Q: What does r2SCAN+rVV10 give for Ge3Pb8C [P3m1, #156]?
A: The theoretical band gap is 0.00 eV.

Q: What does HSE06 give for Fe3CoPdMn [P3m1] (at 10 GPa)?
A: The theoretical band gap is 0.00 eV.

Task: estimate the rMS-RPBEl result for Ta5Nb2 [I4/mmm, #139] (-4.5% biaxial strain in (001), no Poisson relaxation).
Answer: theoretical band gap 0.00 eV

Task: estimate the HSE12 result for Sc6In2N [Fm-3m] (+3% biaxial strain in the (111) plane).
Answer: theoretical band gap 0.00 eV

Q: What does AM05 give for RuCoSi4 [R-3m, #166] (at 15 GPa)?
A: The theoretical band gap is 0.00 eV.

Q: What does PBEsol0 give for AuBiTe [C2/c] (+0.8% biaxial strain in the (001) plane)?
A: The theoretical band gap is 0.89 eV.

Q: What does Hartree-Fock give for CaPdO3 [P6_3mc, #186] (with the lattice vectors of CaNiO3)?
A: The theoretical band gap is 11.80 eV.

Task: estimate the HSE06 result for B5AlP5As [P3m1, #156] (uniaxial strain ∥ [11-20]: +3%, transverse dimensions constant) (remark: doubtful).
Answer: theoretical band gap 0.32 eV

Task: estimate the DD-r2SCANH result for beta-CuCNS [P6_3mc, #186] (+2.25% [0001]/[11-20] shear strain).
Answer: theoretical band gap 4.11 eV
When unstrained CuCNS (P63mc) is measured, the band gap is 3.6 eV.

Q: What does PBEsol give for In3GaTe3Se [Cm, #8] (uniaxial strain ∥ [010]: +1.5%)?
A: The theoretical band gap is 0.00 eV.

Q: What does LDA+SOC give for NbMo2S3Se3 [P3m1, #156] (uniaxial strain ∥ [1-100]: +1%)?
A: The theoretical band gap is 0.00 eV.

Q: What does SCAN give for Bi8O8Te3S [P4/mmm, #123] (+4.5% [110]/[001] shear strain)?
A: The theoretical band gap is 0.00 eV.